Crystal & Symmetry & System & Functional & Volume [Å³/atom] & lab value \\
\hline
ordered Cs$_{0.5}$Rb$_{1.5}$KAs & P3m1, trigonal & at 2 GPa & GGA-PBEsol & 35.7 & - \\
Mg$_3$Hf$_4$Zr$_2$ & P$\bar{1}$, triclinic & at 3 GPa & HSE & 22.3 & - \\
YZrSnC & P$\bar{6}$m2, hexagonal & - & r2SCAN+SOC & 20.0 & - \\
SnMoS$_4$ & Cm, monoclinic & +4.5% biaxial strain in the (100) plane & DFT-LDA & 20.1 & - \\
Hf2MoAu & Fm-3m & - & HSE & 18.6 & - \\
MgHf3N4 & Pm-3m & - & GAM & 11.4 & - \\
PtNiCu2 & I-4m2 & - & GGA-PBEsol & 12.1 & - \\
ordered PbSe$_{0.25}$Te$_{0.75}$ & Pmmm, orthorhombic & - & GGA-PBEsol & 32.2 & - \\
GeTe2 & P41212 & - & PET-MAD-S 1.6 (machine-learned potential) & 34.6 & - \\
Ca$_3$AlN$_3$ & P4/mmm, tetragonal & +1% uniaxial strain along [001] & PET-OMAD-S (machine-learned potential) & 15.9 & - \\
BeCd2Zn3Te6 & P3m1 & - & HSE & 29.9 & - \\
K$_2$MgBrClI$_2$ & Immm, orthorhombic & - & DFT-LDA & 30.7 & - \\
TaNbWRu & P4mm, tetragonal & - & OFR2 & 16.1 & - \\
K$_2$AlF$_5$ & P4/mmm, tetragonal & - & r2SCANh & 16.0 & volume = 16.45 Å³/atom (diffraction) \\
GeC & Iba2 & - & SG4 & 11.3 & - \\
ordered Hg$_{0.8}$Zn$_{0.2}$S$_{0.4}$Se$_{0.6}$ & Imm2, orthorhombic & - & GGA-PBEsol & 25.9 & - \\
TiW & Amm2 & - & r²SCAN & 16.1 & - \\
Na2Mg2SbP & P4mm & 1 + 1 superlattice & GGA-PBEsol & 24.0 & - \\
GaSe$_2$ & P$\bar{1}$, triclinic & - & DFT-LDA & 24.4 & - \\
Ga6N3PAs2 & P31m & - & SG4 & 16.1 & - \\
fluorite-type CoSi2 & Fm-3m & +3% biaxial strain in the (110) plane & r2SCAN+rVV10 & 12.8 & unstrained CoSi2 (Fm-3m): volume = 12.87 Å³/atom (diffraction) \\
BaBeAsH & P3m1, trigonal & - & GGA-PBEsol & 17.8 & - \\
Zr2TiCo6Sn3 & Immm & - & GGA-PBEsol & 14.5 & - \\
V$_6$Mo$_3$MnCr$_2$ & Cmmm, orthorhombic & -1.2% uniaxial strain along [010] & r2SCAN+rVV10 & 13.0 & - \\